Simulation summary

## lead metaniobate (C2/m, no. 12)
HSE06 results
volume: 14.9 Å³/atom
measured: PbNb2O6 (R3m): volume = 13.62 Å³/atom (diffraction)

## Cd3SnSe4 (I-42m)
HSE06 results
minimum optical phonon frequency ω<sub>min</sub> at the Γ point (imaginary modes negative): 38.20 1/cm

## Bi<sub>4</sub>Se<sub>2</sub>S (R-3m, no. 166), under an applied pressure of 4.5 GPa
HSE06+D3(BJ) results
remark: without LO-TO splitting
highest-frequency Γ mode without LO–TO splitting: 240 1/cm

## TaPO<sub>5</sub> (P4/nmm, no. 129), under an applied pressure of 5 GPa
WC results
calculated E<sub>g</sub>^dir: 4.283 eV

## YBi<sub>3</sub>O<sub>4</sub>Se<sub>2</sub> (Amm2, no. 38)
r2SCAN results
volume: 18.3 Å³/atom

## NaAlP<sub>2</sub>S<sub>6</sub> (C2, no. 5)
r2SCAN+D3(BJ)-ATM results
direction-averaged hole mass m<sub>h</sub> (harmonic mean): 1.365 m_0

## L12 trititanium aluminide (Pm-3m, no. 221)
WC results
remark: doubtful
mean Fermi velocity ⟨v<sub>F</sub>⟩: 1.698 10⁵ m/s

## In3AlSb4 (I-42m)
PBEsol results
remark: without LO-TO splitting
highest-frequency Γ mode without LO–TO splitting: 298 1/cm